DFT results

Formula; Symmetry; Case; Theory; Remark; Result; observed
Zr2Pt2GaSb; I-42d; +2.4% uniaxial strain along [110]; DFT (PBEsol); doubtful; "relative permittivity εr (electronic contribution, averaged over directions) 17.92; static refractive index n(0) averaged over directions 4.234"; -
In3SbSe2; I4/mmm; +2.4% uniaxial strain along [110]; r2SCAN meta-GGA; -; lowest optical phonon frequency at Γ (imaginary shown as negative) -38.86 1/cm; -
Ba10CaLa; I4/mmm; -; r2SCAN meta-GGA; doubtful: the cell and its end members may not have kept one structure; alloy formation enthalpy from the P4/mmm parent compounds Ba5Ca and Ba5La 0.183 meV/atom; -
NbV5Ir2; P-4m2; -; r2SCAN meta-GGA; -; "density 10.78 g/cc; nearest-neighbor distance averaged over all atoms 2.469 Å; unit cell dimension a 4.822 Å; unit-cell edge length c 4.850 Å; average bond length from Nb to its 14 closest atoms 2.817 Å; average bond length from V to its 14 closest atoms 2.806 Å"; -
Sr3Na3P2Sb; P-62m, hexagonal; -; PET-OMAD-S (machine-learned potential); -; bulk modulus 35 GPa; -
ordered Cd0.5Hg0.5Se0.25Te0.75; Pmm2, orthorhombic; -; PET-OMat-S (machine-learned potential); -; V/N 35.0 Å3/atom; -
Zn2AsBr; P-4m2, tetragonal; lattice parameters set to Zn2PBr values; HSE06 hybrid DFT; -; computed band gap 2.03 eV; -
Sb2O2Se; I4/mmm, tetragonal; -; N12; -; ΔHf -0.89 eV/atom; -
RhZnInO4; Imma, orthorhombic; -; AM05; -; computed band gap 0.53 eV; -
Li2CdSnS4; I-42m; -; HISS; -; V/N 22.4 Å3/atom; Li2CdSnS4 (Pmn21): volume = 22.48 Å³/atom (296 K, diffraction)
Bi2ScNaO6; R3, rhombohedral; (0001)-plane biaxial strain: -3%; r2SCAN+D3(BJ); without LO-TO splitting; maximum zone-center phonon frequency (no LO-TO splitting) 600 1/cm; -
ZnSiN2; P3m1; at 12 GPa; HSE06 hybrid DFT; -; computed direct gap Eg,dir 2.396 eV; -
RhScTe; F-43m, cubic; (001) in-plane biaxial strain of +2.25%, no out-of-plane cell relaxation; PET-MAD-S 1.6+D3(BJ) (machine-learned potential); without LO-TO splitting; maximum zone-center phonon frequency (no LO-TO splitting) 215 1/cm; -
TiCdSO6; P312, trigonal; -; DFT-LDA; -; V/N 10.4 Å3/atom; -
SnCd5S5Te; P3m1, trigonal; -; r2SCAN meta-GGA; doubtful: the gap is so narrow that the bands may be inverted; hole effective mass mh* harmonically averaged over directions 0.610 m_0; -
ordered GeS0.25Se0.25Te0.5; R3m, rhombohedral; (0001)-plane biaxial strain: -1.5%; rev-vdW-DF2; -; "energy relative to the unstrained structure 3.312 meV/atom; mean in-plane stress σ∥ (positive = tensile) -1.397 GPa"; -
V3TaHf2C4; C2, monoclinic; -; DFT (PBEsol); doubtful: it relaxed to a cell whose proportions differ from the given one's by over 8%; ΔHf -0.70 eV/atom; -
CuSiSO2; Pmc21, orthorhombic; -; PBEsol+D3(BJ); -; "DOS within ~0.4 eV of EF 0.296 states/eV per atom; spin polarization P close to the Fermi level -21.31 %; max. atomic spin moment ms 0.223 μ_B"; -
Sn2Ag2Sr3P4; P-3m1, trigonal; lattice parameters set to Sr3Ag2Zn2P4 values; r2SCAN meta-GGA; -; lowest optical phonon frequency at Γ (imaginary shown as negative) 31.15 1/cm; -
CGe2Si5; Pmm2, orthorhombic; -; DFT (PBEsol); -; lowest optical phonon frequency at Γ (imaginary shown as negative) 76.32 1/cm; -
ordered Zn0.5Hg0.5PbO3; R3, rhombohedral; -; r2SCAN meta-GGA; -; V/N 13.3 Å3/atom; -
MoW4Ta2; R-3m, rhombohedral; uniaxial strain ε = -0.8% along [0001]; HSE06 hybrid DFT; -; V/N 16.2 Å3/atom; -
PdSrP; I41md, tetragonal; -; SG4; -; bulk modulus 86 GPa; -
Zn2MgSSeTe; P1, triclinic; -; HSE06 hybrid DFT; doubtful: it includes the strain energy of another functional's geometry; alloy formation enthalpy from the Cm parent compounds Zn3SSeTe and Mg3SSeTe 15.85 meV/atom; -
Ru3TaGe2; P4/mmm, tetragonal; uniaxial strain ε = +1.6% along [001]; HSEsol; doubtful; energy relative to the unstrained structure 2.703 meV/atom; -
AgK2CsO2; I4/mmm, tetragonal; -; r2SCAN meta-GGA; -; "lowest optical phonon frequency at Γ (imaginary shown as negative) 58.73 1/cm; mean phonon thermal conductivity κph at a temperature of 300 K 1.090 W/m-K; phonon thermal conductivity perpendicular to the c-axis at 300 K 1.089 W/m-K; c-axis κ_lat at 300 K 1.092 W/m-K; isotropic average of the lattice thermal conductivity tensor at 300 K in the absence of isotopic disorder 1.093 W/m-K"; -
Lu2PtO2; I4/mmm; -; WC; doubtful; DOS within ~0.2 eV of EF 0.025 states/eV per atom; -
YCaAgF6; P3, trigonal; -; r2SCAN meta-GGA; -; V/N 12.6 Å3/atom; -
C40 vanadium disilicide; -; -; AM05; -; computed band gap 0.00 eV; band gap = 0 eV (a metal, no gap)
Ga3AlP2Sb2; R3m; +1.2% uniaxial strain along [11-20]; r2SCAN meta-GGA; without LO-TO splitting; maximum zone-center phonon frequency (no LO-TO splitting) 430 1/cm; -
PtCs2F2Br2; Pmm2, orthorhombic; -; r2SCAN meta-GGA; -; "lowest optical phonon frequency at Γ (imaginary shown as negative) 47.66 1/cm; relative permittivity εr (electronic contribution, averaged over directions) 2.678; static refractive index n(0) averaged over directions 1.637"; -
lead monoxide; P213, cubic; -; SCAN; -; computed band gap 2.46 eV; PbO (phase not stated): band gap = 2.76 eV